Computed values

Crystal	Space group	measured	Functional	Remark	Top optical phonon [cm⁻¹]
zincochromite (zinc chromite)	-	highest zone-centre phonon = 688 cm⁻¹ (cubic spinel, single crystal, 300 K, Raman scattering)	vdW-DF3-opt2	without LO-TO splitting	664
cubic silicon pyrophosphate	Pa-3	highest zone-centre phonon = 1234 cm⁻¹ (cubic, polycrystal, Ag mode, Raman spectroscopy)	HSEsol	without LO-TO splitting	1392
powellite (calcium molybdate)	-	highest zone-centre phonon = 879 cm⁻¹ (spontaneous Raman)	revTPSS	without LO-TO splitting	869
ceria (CeO2)	-	highest zone-centre phonon = 465 cm⁻¹ (fluorite)	r2SCAN+D4	without LO-TO splitting	439
HgCl	I4/mmm	highest zone-centre phonon = 275 cm⁻¹ (Raman scattering)	r2SCAN+rVV10, harmonic	without LO-TO splitting	266
EuKGeS4	P21	-	GGA-PBEsol	without LO-TO splitting	401
titanium nitride	-	-	PET-MAD, harmonic, on a structure that the potential relaxed and DFT didn't	without LO-TO splitting	535
B1 rubidium chloride	-	RbCl (Fm-3m): highest zone-centre phonon = 118 cm⁻¹ (film, far-infrared transmission)	vdW-DF-cx	without LO-TO splitting	115
sodium nitrite	Imm2	highest zone-centre phonon = 1320 cm⁻¹ (ferroelectric, 298 K, A1 internal mode nu1, only TO modes listed)	HSEsol	without LO-TO splitting	1445
spinel cadmium chromite	-	highest zone-centre phonon = 647 cm⁻¹ (cubic spinel, single crystal, 290 K, Raman scattering)	B3LYP	without LO-TO splitting	688
1T-titanium diselenide	-	-	r2SCAN+rVV10	without LO-TO splitting	302
bismuthinite (bismuth sulfide)	Pnma	-	HSE06 hybrid DFT	without LO-TO splitting	314